First-principles data

According to r2SCAN meta-GGA, Hf7Si (Pca21) has an E_f of -0.23 eV atom⁻¹.
At the r²SCAN+rVV10 level, CdLaLiTeO6 (R3) shows a volume of 11.9 Å3/atom.
According to r2SCAN meta-GGA, Pd3Mn2 (I4/mmm) has a net spin moment of 0.00 μ_B/atom.
At the HSE06 hybrid DFT level, ZrNH (Pnma) shows a computed direct gap E_g^dir of 1.31 eV.
At the r²SCAN+U level, VO (C2/m) shows a volume of 10.0 Å3/atom. Experimentally, VO (Fm-3m) has a volume of 8.57 Å³/atom (diffraction).
At the r²SCAN+rVV10 level, TiSiOF6 (P21) shows a D_calc of 3.06 g cm⁻³, an energy above the convex hull of competing phases of 5 meV/atom and a cohesive energy of 5.48 eV atom⁻¹.
According to r²SCAN+U, ZrPd2CoO6 (P1) (remark: the magnetic order is undecided) has a net spin moment of 0.20 μ_B/atom.
According to r²SCAN+U+rVV10, WV2O7 (Imm2) has a volume of 12.3 Å3/atom.
According to r²SCAN+rVV10, MnSc2HfSe6 (Fdd2) has a net spin moment of 0.00 μ_B/atom.
At the r2SCAN meta-GGA level, Sn2CaBaSb4 (P21/m) shows a D_calc of 5.58 g cm⁻³, an energy above the convex hull of competing phases of 43 meV/atom, a cohesive energy of 3.19 eV atom⁻¹ and a density of states at the Fermi energy of 0.13 per eV per atom.
According to r2SCAN meta-GGA, Be4BP (I41/amd) has a net spin moment of 0.00 μ_B/atom.
According to r2SCAN meta-GGA, the SnCdLi2Ge(010) surface (Imma) has a surface energy σ of 0.51 J/m².
According to HSE06 hybrid DFT, ZnGe2(NH3)2(CH3)2SeS3 (P1) has a computed direct gap E_g^dir of 3.72 eV, a D_calc of 1.65 g cm⁻³ and an energy above the convex hull of competing phases of 15 meV/atom.
At the r2SCAN meta-GGA level, Nb2MgN4 (R-3m) shows a net spin moment of 0.00 μ_B/atom.
At the r2SCAN meta-GGA level, the cubic Laves phase Ni2Zr(100) surface (spin-paired calculation) shows a WF of 3.89 eV.
At the r²SCAN+rVV10 level, CrVO4-type VInO4 (gap: HSE06, wavelength: 589, thickness: 500) shows a computed E_P at the smallest direct gap of 0.00 eV.
According to PET-MAD, harmonic, on a structure that the potential relaxed and DFT didn't, TiMg3O5 (Cmcm) has a minimum optical mode frequency at Γ from a machine-learning force field (MLFF, imaginary modes negative) of 90 cm^-1, a maximum phonon frequency at Γ from a machine-learned interatomic potential (no NAC) of 795 cm^-1, a MLIP-predicted frequency of the softest cell-doubling mode (negative for an unstable mode) of 43 cm^-1, a frequency of the most unstable phonon mode with a machine-learned interatomic potential (negative, or 0 if all modes are stable) of 0 cm^-1, a phonon ω_max (MLIP) of 825 cm^-1 and an average vibrational frequency calculated with a machine-learned force field of 397 cm^-1.
According to r2SCAN meta-GGA, AuBS2 (Cc) has a volume of 16.2 Å3/atom.
At the HSE06 hybrid DFT level, Nb2Cd4O9 (P-3c1) shows a computed direct gap E_g^dir of 3.87 eV.
At the r2SCAN meta-GGA level, MgBe5P4 (P2/m) shows a volume of 13.8 Å3/atom.
According to r2SCAN meta-GGA, CoMnTi2 (Fm-3m) has a largest local moment of 0.81 μB, a magnetisation μ_0M of 0.00 T, an abs(P(E_F)) of 0.00 % and an E(lowest non-FM order) − E(FM) of -21 meV per magnetic atom.
At the r2SCAN meta-GGA level, CaB2TeO6 (P1) shows a computed direct gap E_g^dir of 3.84 eV.
According to r2SCAN meta-GGA, Ca3AlAs3 (P63/m) has a computed energy band gap of 1.45 eV.
According to r²SCAN+U, MnSrO3 (C2221) has a D_calc of 5.42 g cm⁻³ and an energy above the convex hull of competing phases of -32 meV/atom.
At the r2SCAN meta-GGA level, L12 Mn3Sb (Pm-3m) shows a net spin moment of 0.79 μ_B/atom.
According to r2SCAN meta-GGA, ZrBaSe3 (Pnma) has a D_calc of 5.42 g cm⁻³, an energy above the convex hull of competing phases of 22 meV/atom and a cohesive energy of 4.99 eV atom⁻¹.
At the HSEsol level, La6In2BCl (Fm-3m) shows a net spin moment of 0.00 μ_B/atom.
According to r2SCAN meta-GGA, Ru2Ti2Si (P3m1) has a net spin moment of 0.00 μ_B/atom.
At the r2SCAN meta-GGA level, BeMoO3 (P21) shows a bulk modulus K of 246 GPa.
At the r²SCAN+rVV10 level, In13P11S3 (Cc) shows a net spin moment of 0.00 μ_B/atom.
At the HSE06 hybrid DFT level, MoS2 (P42/nmc) shows a computed energy band gap of 0.00 eV.
According to r2SCAN meta-GGA, RuMn3H (P4/mmm) has a D_calc of 7.68 g cm⁻³, an energy above the convex hull of competing phases of 74 meV/atom, a cohesive energy of 3.71 eV atom⁻¹ and a density of states at the Fermi energy of 0.47 per eV per atom.